## calcium thioaluminate (CaAl2S4) in Cccm
HSE06 results
computed smallest valence-to-conduction band gap at the same k-point: 4.897 eV
observed: CaAl2S4 (Fddd): optical gap = 4.83 eV (at 13 K, by optical absorption, on a single crystal)

## Al2GaP3 in Imm2, biaxially strained by +3% in the (001) plane, cell otherwise fixed
RS-DDH results
computed smallest valence-to-conduction band gap at the same k-point: 2.659 eV

## TeAsI in P3m1
HSE06+D3(BJ) results
computed smallest valence-to-conduction band gap at the same k-point: 1.550 eV

## AlYN2 in C2/m
HSE06 results
computed smallest valence-to-conduction band gap at the same k-point: 3.104 eV

## CdMg3S3Se in Cm
DD-r2SCANH results
computed smallest valence-to-conduction band gap at the same k-point: 4.305 eV

## Cd2Na2F4BrCl in I4mm
PBEsol results
computed smallest valence-to-conduction band gap at the same k-point: 2.829 eV

## Cd3Zn3Se2Te4 in P3m1
HSE06 results
computed smallest valence-to-conduction band gap at the same k-point: 0.854 eV

## aluminum selenide (Al2Se3) in R-3m
HSE06+D3 results
computed smallest valence-to-conduction band gap at the same k-point: 1.889 eV
observed: Al2Se3 (wurtzite, P63mc): band gap = 3.1 eV (298 K)